Calculated properties

At the PET-OMat-S (machine-learned potential) level, LiCo$_2$S$_2$O$_2$ in Cm (+1.6% biaxial strain in the (001) plane) shows an energy relative to the unstrained cell of 3.024 meV/atom and a mean in-plane stress, positive in tension of 2.380 GPa. According to DFT-r2SCAN, ordered ZnS$_{0.5}$Se$_{0.5}$ in P3m1 (+1% biaxial strain in the (0001) plane) has an energy relative to the unstrained cell of 1.568 meV/atom and a mean in-plane stress, positive in tension of 1.463 GPa. At the EAM (force field) level, Ti3TaCo12 in R-3m shows a shear modulus (Hill average) of 61.81 GPa, a Young's modulus (Hill average) of 165.1 GPa, an elastic constant C11 of 274.5 GPa, an elastic constant C12 of 124.5 GPa, an elastic constant C13 of 103.2 GPa and an elastic constant C33 of 293.8 GPa. According to PET-MAD-S 1.6 (machine-learned potential), In$_2$B$_3$N$_5$ in C2 has a bulk modulus of 206 GPa. According to PET-OMat-S (machine-learned potential), HfZr3O8 in Pmm2 (+1% biaxial strain in the (100) plane) has an energy relative to the unstrained cell of 1.808 meV/atom and a mean in-plane stress, positive in tension of 2.453 GPa. According to DFT-PBEsol, AuZn$_3$ in Pm-3m has a bulk modulus of 118 GPa. According to DFT-PBEsol, zircon-type scandium(III) phosphate in I4$_1$/amd (+1.5% uniaxial strain along [110], other dimensions held) (remark: without LO-TO splitting) has a top optical phonon of 1043 cm-1. At the DFT-PBE level, Pt$_2$GePb in Pmn2$_1$ shows an energy of formation of -0.30 eV/atom. In experiments on SiO2 (amorphous), the electron mass is 0.5 m_e (film, tunnelling effective mass, thermally grown thin oxide, Fowler-Nordheim tunnelling). According to PBE+D3(BJ), alpha-quartz silicon(IV) oxide in P3$_2$21 (+0.75% biaxial strain in the (11-20) plane) has a mean electron mass of 0.50 m_e. According to DFT-PBEsol, ordered Ga$_{0.125}$Al$_{0.875}$P in Pm (+2% uniaxial strain along [010]) (remark: without LO-TO splitting) has a top optical phonon of 429 cm-1. At the DFT-PBEsol level, ZnScGaC2 in P-4m2 shows a computed band gap of 0.00 eV. According to PET-OMat-S (machine-learned potential), NiCdBi$_8$ in C222 has an energy of formation of 0.09 eV/atom. According to DFT-r2SCAN, ordered In$_{0.625}$Al$_{0.375}$N in P1 has a density of 5.930 g/cm³, a mean distance to the nearest neighbour of 1.971 Å, a lattice constant a of 5.794 Å, a lattice constant b of 5.849 Å and a lattice constant c of 6.752 Å. According to HSE06@PBE, a 2D slab of moly disulfide (+1.6% uniaxial strain in its plane, at right angles to a shortest lattice vector) has an ionization energy of 6.11 eV. In the lab, Au (Fm-3m) shows a shear modulus of 27 GPa (polycrystal, pure, annealed), a Young's modulus of 78 GPa (isotropic), a C11 of 186 GPa (fcc), a C12 of 158 GPa (fcc, single crystal) and a C44 of 42 GPa (fcc, 298 K). According to PET-OMat-S (machine-learned potential), Au in Fm-3m has a shear modulus (Hill average) of 2.76 GPa, a Young's modulus (Hill average) of 8.23 GPa, an elastic constant C11 of 132.7 GPa, an elastic constant C12 of 130.8 GPa and an elastic constant C44 of 5.35 GPa. According to HSE06@PBE, RbLaAu4O8 in I-4 has a computed band gap of 3.15 eV. According to DFT-PBEsol, Ti$_3$C$_2$Ge in P6$_3$/mmc (+1.6% biaxial strain in the (0001) plane) has a strain normal to the (0001) plane of -0.914 %. At the DFT-r2SCAN level, Zr$_4$C$_3$N in Pm-3m shows an energy of formation of -1.34 eV/atom. At the DFT-PBEsol level, NbV$_2$MoSe$_6$ in R3 shows a density of 6.735 g/cm³, a mean distance to the nearest neighbour of 2.492 Å, a lattice constant a of 6.090 Å, a lattice constant c of 17.61 Å and a mean distance from the Se site to its 4 nearest neighbours of 2.521 Å. Measurements on PdAl (CsCl type, Pm-3m) at ambient pressure find a = 3.043 Å (high-temperature modification, X-ray diffraction). Measurements on PdAl (cubic, Pm-3m) at ambient pressure find a density of 7.812 g/cm³ (phase stable above 1128 K, X-ray). According to DFT-r2SCAN, B2 PdAl (at 5 GPa) has a lattice constant a of 3.024 Å, a density of 8.013 g/cm³, a mean distance to the nearest neighbour of 2.619 Å, a shortest distance from Pd to its first shell of neighbours of 2.619 Å, a longest distance from Pd to its first shell of neighbours of 2.619 Å and a change in volume of -2.687 %. According to optB88-vdW, TiPdSi$_2$ in P2$_1$/m (at 3 GPa) has a computed band gap of 0.00 eV. At the DFT-PBEsol level, Ta$_5$Ge$_3$ in I4/mcm (-0.75% biaxial strain in the (001) plane) shows a density of states within about 0.4 eV of the Fermi level of 0.372 states/eV per atom, an energy relative to the unstrained cell of 2.142 meV/atom and a mean in-plane stress, positive in tension of -3.042 GPa. At the DFT-PBE level, TiMoN in I41md shows a density of 7.166 g/cm³ and a mean distance to the nearest neighbour of 2.055 Å. According to MACE-MPA-0 (machine-learned potential), ordered GaP$_{0.4}$As$_{0.6}$ in I-4m2 (-1.6% biaxial strain in the (001) plane) has an energy relative to the unstrained cell of 4.023 meV/atom and a mean in-plane stress, positive in tension of -1.792 GPa. When NaGa4 (I4/mmm) is measured, the volume is 20.17 Å³/atom (diffraction). At the PBE+D3(BJ) level, NaGa$_4$ in I4/mmm shows a volume of 19.7 Å³/atom. At the rev-vdW-DF2 level, silver(I) nitrite in Imm2 (-1.2% uniaxial strain along [100]) shows a hole mass (harmonic mean over directions) of 1.591 m_e, an energy relative to the unstrained cell of 0.237 meV/atom and a uniaxial stress, positive in tension of -0.223 GPa. According to RPBE, ordered Sn$_{0.5}$Si$_{0.5}$O$_2$ in F-43m (at 1.5 GPa) has a mean electron mass of 0.49 m_e. At the PET-OMAD-S (machine-learned potential) level, Pb$_2$SiN$_4$ in Pm shows a volume of 14.4 Å³/atom. At the DFT-r2SCAN level, ordered Sn$_{0.0625}$Ge$_{0.1875}$Si$_{0.75}$ in R3m (+1.5% biaxial strain in the (0001) plane, other dimensions held) shows an energy relative to the unstrained cell of 6.324 meV/atom and a mean in-plane stress, positive in tension of 3.123 GPa. At the DFT-PBEsol level, HfSiO4 in P2 shows a mean electron mass of 0.59 m_e. According to DFT-PBEsol, K3Ag3P2 in Pmmm has an energy of formation of 0.31 eV/atom. According to DFT-r2SCAN, SrCaHfIrO$_6$ in I-4 has a density of states within about 0.2 eV of the Fermi level of 0.339 states/eV per atom, a spin polarisation near the Fermi level of -90.57 % and a largest spin moment on one atom of 0.623 μB.